First-principles data

hexagonal cadmium sulfide(11-20) surface, 12.4 Å thick by HSE06@PBE -> E_vac − E_CBM 4.15 eV [expt.: CdS (P63mc): electron affinity 4.8 eV (single crystal, photoemission)]
In2SeS (Cm) by PET-OMat-S+D3(BJ) (machine-learned potential) -> mean atomic volume 27.7 Å^3/atom
CuPt-ordered InAlP2 (R3m), (11-20) surface, 4.0 Å film by r2SCAN+SOC (remark: doubtful: it includes the strain energy of another functional's geometry) -> specific surface energy 0.66 J/m²
ordered Cd0.5Zn0.5Se(11-20) surface (P3m1, #156), 10.3 Å thick by PBEsol+D3(BJ) -> calculated energy band gap 1.50 eV [expt.: bulk Cd0.5Zn0.5Se (alloy, F-43m): band gap 2.1 eV (experimental value quoted from Adachi's 2009 compilation)]
Cu (copper), (001) surface, 5.5 Å thick by r2SCAN -> specific surface energy 1.71 J/m² [expt.: Cu (Fm-3m): mean surface energy 1.78 J/m²]
AlAg (P4/mmm, #123), V_Ag^{0} defect (next to 8 Ag and 4 Al), supercell of 24 atoms, under silver-rich conditions by PBE (remark: doubtful) -> defect formation enthalpy ΔH_f 0.68 eV
CaNi2As2(100) surface (I4/mmm, #139), 4.1 Å thick by PBE -> specific surface energy 0.76 J/m²
ScBi2FeO6 (R3, #146), Cd_Fe defect, on 1 of 4 sublattice sites by PBE (remark: doubtful) -> energy of substitution 1.15 eV
HfSSe (R3m), sheet, 3 layers by PBEsol (remark: doubtful) -> ionization potential 6.43 eV
MnBi2Te4 (R-3m, #166) by LDA (VWN) (remark: doubtful: the gap is so narrow that the bands may be crossed or inverted) -> calculated energy band gap 0.14 eV [expt.: band gap 0.17 eV (single crystal, 30 K, infrared interband onset)]
WZ indium arsenide by HSE06 -> calculated energy band gap 0.48 eV [expt.: InAs (wurtzite, P63mc): band gap 0.44 eV (nanostructure, 300 K, polarized photocurrent spectroscopy)]
L10 PdNi(110) surface (P4/mmm, #123), 7.5 Å thick by r2SCAN (remark: doubtful: it includes the strain energy of another functional's geometry) -> specific surface energy 1.92 J/m²
MoAl5 (C2/c, #15), Ge_Al defect (next to 10 Al and 2 Mo), on 1 of 30 sublattice sites by PBE -> energy of substitution 0.74 eV
anatase TiO2 (I41/amd), (110) surface, 6.7 Å film by r2SCAN (remark: doubtful: it includes the strain energy of another functional's geometry) -> specific surface energy 1.54 J/m² [expt.: TiO2 (anatase, I41/amd): mean surface energy 0.7 J/m²]
rock-salt lanthanum monoselenide(001) surface (Fm-3m, #225), 9.2 Å thick by PBE -> calculated energy band gap 0.00 eV [expt.: bulk LaSe (NaCl type, Fm-3m): band gap 0 eV (a metal, no gap)]
Y3ThN4 (Pm-3m) by PET-MAD-S 1.6 (machine-learned potential) -> formation enthalpy -1.94 eV atom⁻¹